Computed values

- β-Cu2HgI4, -2.4% strain applied along the [110] axis: DFT-HSE06 calculated smallest direct gap 1.598 eV; vs measured: Cu2HgI4 (I-42m): band gap = 1.96 eV (film, optical measurement)